Simulation summary

formula  space group  system  method  atomic volume [Å3/atom]  experiment
NiCu$_{3}$Al$_{3}$  Cm  ε_[010] = -1.5%, uniaxial  PET-OMat-S (machine-learned potential)  12.7  -
2H-copper indium oxide  -  -  PW91  14.4  CuInO2 (R-3m): volume = 13.60 Å³/atom (diffraction)
ZrSi (zirconium monosilicide)  Cmmm  -  MACE-MPA-0 (machine-learned potential)  18.2  ZrSi (Cmcm): volume = 17.49 Å³/atom (diffraction)
TaNb$_{2}$C$_{3}$  P$\bar{3}$m1  (0001) in-plane biaxial strain of -0.8%  DFT (PBE)  11.1  -
Tl$_{3}$AsSe$_{2}$S  Cm  -  DFT (PBEsol)  27.1  -
Mg$_{6}$WTeO$_{12}$  R$\bar{3}$  -  DFT (r2SCAN)  10.9  -
MoSnS4  Cmmm  at 1 GPa  DFT (PBEsol)  20.6  -
spinel zinc gallate  Fd$\bar{3}$m  ε_[111] = +1.2%, uniaxial  DFT (PBEsol)  10.5  -
ordered PbS$_{0.4}$Se$_{0.6}$  C2/m  -  DFT (PBEsol)  27.3  -
ScPb2NbO6  Amm2  +1% biaxial strain in the (100) plane  DFT (PBE)  14.6  -
AlB3N4  P-6m2  -  DFT-LDA  10.0  -
TaVO$_{5}$  Pm  -  DFT-LDA  11.9  TaVO5 (Pnma): volume = 16.19 Å³/atom (diffraction)
Ruddlesden-Popper Sr2TiO4  I4/mmm  -  LAK  14.0  volume = 13.58 Å³/atom (diffraction)
Pb$_{3}$Cd$_{2}$Se$_{5}$  C2/m  (001) in-plane biaxial strain of -2%  DFT (r2SCAN)  26.3  -
YScAlN3  Imm2  at 12 GPa  MACE-MPA-0+D3(BJ) (machine-learned potential)  10.8  -
GeSc$_{2}$Se$_{2}$Te$_{2}$  I$\bar{4}$m2  -  DFT (PBE)  26.7  -